{"formula": "CoC4N2H4Br2", "sg": "Cmmm", "xc": "DFT (LDA)", "largest on-site spin moment [Bohr magnetons]": 0.765}
{"formula": "CuPtF6", "sg": "P-1", "xc": "DFT-HSE06", "largest on-site spin moment [Bohr magnetons]": 0.857}
{"formula": "UAu2", "sg": "Cmmm", "case": "+3% biaxial strain in the (001) plane, other dimensions held", "xc": "DFT-HSE06", "remark": "doubtful: the cells may be in different spin or electronic states, so their differences needn't come from the stated change", "largest on-site spin moment [Bohr magnetons]": 2.671, "strain energy [meV/atom]": 27.76, "expt.": "unstrained UAu2 (P6/mmm): ordered moment 1 μB (for U, 2 K, magnetometry and neutron diffraction)"}
{"formula": "CoAg2GeSe4", "sg": "Pmn21", "xc": "MGGAC", "remark": "not the ground state", "largest on-site spin moment [Bohr magnetons]": 2.417}
{"formula": "MgCr3VS8", "sg": "R3m", "xc": "optB88-vdW", "largest on-site spin moment [Bohr magnetons]": 2.709}
{"formula": "chromium selenide bromide", "sg": "C2/m", "xc": "DFT (LDA)", "largest on-site spin moment [Bohr magnetons]": 2.964, "direction-averaged hole mass m_h (harmonic mean) [m_e]": 1.766}
{"formula": "HfReIr2Co2Al2", "sg": "P-4m2", "xc": "WC", "remark": "doubtful: the smearing may have much effect on the result", "largest on-site spin moment [Bohr magnetons]": 0.000}
{"formula": "Cr5Te6Se2", "sg": "C2/m", "xc": "DFT-HSE06", "largest on-site spin moment [Bohr magnetons]": 3.300}
{"formula": "Mg2MnWO6", "sg": "P21/c", "case": "spins alternating (001) planes", "xc": "GAM", "largest on-site spin moment [Bohr magnetons]": 4.507, "ΔE vs. FM start [meV per Mn atom]": -1.58}
{"formula": "BiFeO3", "sg": "Pm-3m", "xc": "DFT (LDA)", "remark": "not the ground state", "largest on-site spin moment [Bohr magnetons]": 2.889, "expt.": "BiFeO3 (R3c): ordered moment 3.8 μB (for Fe, approximate)"}
{"formula": "NiInLi2F8", "sg": "Cmmm", "xc": "TASK", "largest on-site spin moment [Bohr magnetons]": 2.211}
{"formula": "KMnBiCl6", "sg": "P312", "case": "spins alternating (0001) planes", "xc": "DFT-r2SCAN", "largest on-site spin moment [Bohr magnetons]": 4.532, "ΔE vs. FM start [meV per Mn atom]": -0.47}